First-principles data

trigonal CrZr3O9 (P-3); r²SCAN+rVV10; atomic volume 14.1 A^3/atom
monoclinic AuSc2F8 (C2/m); r²SCAN+rVV10; atomic volume 17.4 A^3/atom
tetragonal CsCaSb (P4/nmm); r²SCANh; atomic volume 43.6 A^3/atom
Ba3Co3O8 (P21/m); r²SCAN+U; atomic volume 14.0 A^3/atom
Na3Li(SO4)2 (P-4); HSE06 hybrid DFT; atomic volume 15.0 A^3/atom
CoAs2 (P21/c); r2SCAN meta-GGA; atomic volume 15.3 A^3/atom [experiment: volume 15.42 Å³/atom (diffraction)]
rhombohedral TlLuTe2 (R-3m); r²SCAN+rVV10; atomic volume 33.0 A^3/atom
monoclinic Pt6Be2Al7 (C2/m); r2SCAN meta-GGA; atomic volume 15.3 A^3/atom
monoclinic Ba3MgPa2O9 (Cm); r2SCAN meta-GGA; atomic volume 16.0 A^3/atom
orthorhombic LaRhTe (Pnma); r2SCAN meta-GGA; atomic volume 24.8 A^3/atom
orthorhombic Ag2SrGeSe4 (I222); r2SCAN meta-GGA; atomic volume 25.8 A^3/atom
Ac2MnPdO6 (P21/c); r²SCAN+U; atomic volume 13.1 A^3/atom
hexagonal CsTiBr3 (P6_3/mmc); r²SCAN+rVV10; atomic volume 31.3 A^3/atom [experiment: volume 32.27 Å³/atom (diffraction)]
Cu3Hg(OH)6Cl2 (R-3m); r2SCAN meta-GGA; atomic volume 11.5 A^3/atom
cubic Rb2Pb2O3 (I2_13); r²SCAN+rVV10; atomic volume 23.2 A^3/atom
cubic TlSbO3 (Fd-3m); r²SCAN+rVV10; atomic volume 14.8 A^3/atom [experiment: TlSbO3 (P6322): volume 17.40 Å³/atom (diffraction)]
trigonal Zr2AlN (P-3m1); r²SCAN+rVV10; atomic volume 16.3 A^3/atom
monoclinic ZnS2O7 (P2_1/c); r2SCAN meta-GGA; atomic volume 14.6 A^3/atom
Ag3GeS3 (R-3); GGA-PBE; atomic volume 27.1 A^3/atom
monoclinic N2S3Cl2 (P2_1); r²SCAN+D4; atomic volume 21.3 A^3/atom
BeGeP2 (I-42d); r2SCAN meta-GGA; atomic volume 17.5 A^3/atom
tetragonal LiSrN (P4_2/mmc); r²SCAN+rVV10; atomic volume 17.8 A^3/atom
rhombohedral VSiO3 (R-3); r2SCAN meta-GGA; atomic volume 9.1 A^3/atom
monoclinic Cu2TcO3 (C2/m); r2SCAN meta-GGA; atomic volume 12.0 A^3/atom